Formula, Symmetry, System, experiment, Theory, Remark, Result
tetragonal CoPtCu2Al4, No. 99, -, -, PBEsol, -, minimum optical phonon frequency ω_min at the Γ point (imaginary modes negative) 66.47 cm^-1
WTe3, Cmcm, on the lattice of NbTe3, -, HISS+SOC, -, density of states within about 0.2 eV of the Fermi energy 0.352 states/eV per atom
monoclinic Cu2SiSe3, No. 9, -, -, PBEsol, -, threshold energy for strong absorption (10 per micrometer) 1.268 eV; reflectivity at 589 nm 34.56 %; n at 589 nm 3.540; optical extinction coefficient at a wavelength of 589 nm 1.014; n at 193 nm 2.107; optical extinction coefficient at a wavelength of 193 nm 2.120
orthorhombic RbGaTe2, No. 40, -, -, PBEsol, -, formation energy per atom -0.61 eV per atom
SnV2S5Te, P3m1, +0.5% biaxial strain in the (0001) plane, -, rev-vdW-DF2, -, density of states within about 0.2 eV of the Fermi energy 0.505 states/eV per atom; spin polarisation near the Fermi level -52.61 %; largest atomic spin magnetic moment 0.709 μB; ΔE vs. the undeformed cell 0.547 meV atom⁻¹; average in-plane stress (tensile positive) 0.867 GPa
Zr2As2Te, Immm, -, -, HSE06, doubtful: it includes the strain energy of another functional's geometry, formation energy per atom -0.98 eV per atom
tetragonal Ba5AgZn4, No. 123, -, -, HSE06, -, atomic volume 35.3 Å³ per atom
Be2STe, I-42d, -, -, PBEsol, -, formation energy per atom -0.67 eV per atom
lithium niobite (LiNbO2), -, -, -, HSE06, -, calculated electronic band gap 2.47 eV
rhombohedral Zr4N3, No. 160, -, -, MACE-MPA-0 (machine-learned potential), -, atomic volume 14.1 Å³ per atom
L10 VPt, -, -, -, LDA, -, density of states within about 0.2 eV of the Fermi energy 0.694 states/eV per atom; ⟨vF⟩ 4.615 10⁵ m/s
Fe3Co3Pt2, Pmm2, -, -, PBEsol, -, atomic volume 12.3 Å³ per atom
L12 TiNi3, Pm-3m, -, -, PET-OMat-S (machine-learned potential), -, minimum optical phonon frequency ω_min at the Γ point (imaginary modes negative) 199.7 cm^-1
Pt3Sn, Fm-3m, -, "Pt3Sn (Pm-3m): formation enthalpy = -200.8 kJ/mol, or -0.5204 eV/atom (298 K, direct calorimetry)", RPA@r²SCAN, doubtful: it includes the strain energy of another functional's geometry, formation energy per atom -0.31 eV per atom
hexagonal LuAu2, No. 191, +3.6% axial strain in the [0001] direction, -, vdW-DF-cx, without LO-TO splitting, ω_max(Γ) 171 cm^-1
Tl2RbAsF6, Fm-3m, -, -, evGW@r²SCAN, -, reflectivity at 589 nm 5.860 %; n at 589 nm 1.639; optical extinction coefficient at a wavelength of 589 nm 0.000; n at 193 nm 1.842; optical extinction coefficient at a wavelength of 193 nm 0.157